Calculated properties

Formula & Space group & System & Theory & Remark & Mean atomic volume [Å3/atom] & experimental value \\
\hline
Lu2GeSe & R-3m, #166 & - & PET-OMat-S (machine-learned potential) & - & 23.6 & - \\
strontium silver telluride (SrAg2Te2) & I4/mmm, #139 & - & r2SCAN-L & - & 28.0 & - \\
Ru-Co-Al compound Ru3CoAl4 & I4/mmm, #139 & under biaxial strain of +1% in the (110) plane & LDA & - & 12.7 & - \\
Mn-Pd compound MnPd5 & Cmmm, #65 & - & MACE-MPA-0 (machine-learned potential) & - & 15.4 & - \\
barium strontium zirconium oxide (BaSrZr2O6) & Pmma, #51 & Pmma ordering, 33% unlike pairs & rigid-ion Morse (force field) & - & 14.5 & - \\
CrSi2 & Fddd & - & WC & - & 11.7 & CrSi2 (P6422): volume = 12.02 Å³/atom (diffraction) \\
Rh-Co compound Rh2Co3 & I4/mmm, #139 & P = 2 GPa & PBEsol & - & 11.6 & - \\
K3Na2AuO2Te & P-4m2, #115 & under biaxial strain of -2% in the (001) plane & PBEsol & - & 25.6 & - \\
Ba4CuAgAu2O8 & I4/mmm & at 2.5 GPa & PBEsol & - & 16.6 & - \\
dysprosium platinum antimonide (DyPtSb) & I-4m2, #119 & P = 3 GPa & PBEsol & - & 22.7 & - \\
rubidium potassium silver antimonide (Rb3K2AgSb2) & R-3m, #166 & - & HSE06 & - & 40.0 & - \\
CSc2 & P-3m1, #164 & - & SevenNet-0 (machine-learned potential) & - & 18.0 & - \\
Rn & Fm-3m & - & HSE06+D3 & - & 77.2 & - \\
Zn2In2As2SeS & Pm, #6 & - & PET-OMat-S (machine-learned potential) & - & 26.0 & - \\
Al4N3Sb & P-4m2, #115 & - & PBEsol & - & 14.2 & - \\
HfCr3C2N2 & C2/m, #12 & - & HISS & - & 9.1 & - \\
lithium zinc gallium sulfide (LiZn2GaS4) & I-42m, #121 & under biaxial strain of -1.6% in the (100) plane & MACE-MPA-0+D3(BJ) (machine-learned potential) & - & 19.3 & - \\
MnCoNi2 & C2/m & - & LDA & doubtful & 9.9 & - \\
iridium monosilicide & P21/c, #14 & under biaxial strain of -2.4% in the (001) plane & r2SCAN & - & 13.5 & unstrained IrSi (Pnma): volume = 13.99 Å³/atom (diffraction) \\
NbW3SSe7 & P3m1 & - & rev-vdW-DF2 & - & 20.6 & - \\
platinum gallium germanide (Pt6GaGe) & I-42m, #121 & under biaxial strain of -0.8% in the (001) plane & PET-OMat-S (machine-learned potential) & - & 15.4 & - \\
BaMg2LaFe & P4/mmm & Pmmm order & r2SCAN & - & 28.3 & - \\
hafnium lead selenide (Hf5PbSe8) & C2/m, #12 & under biaxial strain of -1% in the (100) plane & rVV10 & - & 23.8 & - \\
Sc-Ga compound Sc3Ga & Pm-3m, #221 & - & MACE-MPA-0 (machine-learned potential) & - & 21.3 & - \\